Computed values

Compound	Space group	System	Functional	Remark	Result	measured
Co2FeAl	Fm-3m	+0.75% uniaxial strain along [111]	r2SCAN meta-GGA	without LO-TO splitting	highest zone-center phonon 363 cm-1	-
ZrHf2Ba3O9	P-3m1	-	DFT (PBEsol)	-	lowest optical phonon at the zone centre (negative if imaginary) 84.56 cm⁻¹; mean electronic relative permittivity 4.821; long-wavelength refractive index (mean over directions) 2.196; birefringence (extraordinary less ordinary index) 0.000	-
NiCu3Ag2	P-3m1	-	PET-OMat-S (machine-learned potential)	-	elastic constant C44 33.03 GPa; Poisson's ratio (Hill average) 0.361; longitudinal speed of sound in a polycrystal 4.358 km/s; transverse speed of sound in a polycrystal 2.030 km/s; elastic Debye temperature 284.2 K	-
Nb2CN	P6_3/mmc	-	HSE06 hybrid DFT	-	density of states within about 0.2 eV of the Fermi level 0.303 states/eV per atom	-
Ga3ZnHf2	R-3m	-	DFT (PBEsol)	-	formation energy -0.44 eV/atom	-
PtHf2S4Se2	C2/m	-	r2SCAN+D3(BJ)	-	calculated band gap 0.81 eV	-
Pt2Ta	Immm	-	DFT (PBEsol)	-	density of states within about 0.2 eV of the Fermi level 0.507 states/eV per atom; mean Fermi velocity 6.220 10⁵ m/s; shear modulus (Hill average) 121.7 GPa; Young's modulus (Hill average) 319.5 GPa; Poisson's ratio (Hill average) 0.312; longitudinal speed of sound in a polycrystal 4.686 km/s	-
ordered MgS0.5Se0.5	R-3m	-	r2SCAN meta-GGA	doubtful: two programs disagree under PBEsol	lattice thermal conductivity across the c axis at 300 K 5.512 W/(m K)	-
Zn2Ba3P4	C2/m	-	HISS	-	lowest optical phonon at the zone centre (negative if imaginary) 53.73 cm⁻¹	-
CdSiPBi	I212121	-	DFT (PBEsol)	-	shear modulus (Hill average) 21.96 GPa; Young's modulus (Hill average) 58.10 GPa; highest zone-centre vibration of the computed cell 412.7 cm⁻¹; Poisson's ratio (Hill average) 0.323; longitudinal speed of sound in a polycrystal 3.726 km/s; transverse speed of sound in a polycrystal 1.907 km/s	-
Zn2Au2Ba3As4	P-3m1	-	TASK	-	calculated band gap 0.00 eV	-
GaZrCN	R3m	-	MACE-MPA-0 (machine-learned potential)	without LO-TO splitting	highest zone-center phonon 465 cm-1	-
HgF2	Fm-3m	-	PET-MAD-S 1.6 (machine-learned potential)	-	volume 14.2 Å³/atom	volume = 14.17 Å³/atom (diffraction)
Y3Zr2N4	P-3m1	-	HSE06 hybrid DFT	doubtful: it includes the strain energy of another functional's geometry	formation energy -1.62 eV/atom	-
Zn2CuGe	P6_3/mmc	on the lattice of IrZn2Ge	OFR2	-	density of states within about 0.2 eV of the Fermi level 0.316 states/eV per atom	-
Sn4Cu	Ccce	-	DFT (PBEsol)	without LO-TO splitting	highest zone-center phonon 159 cm-1	-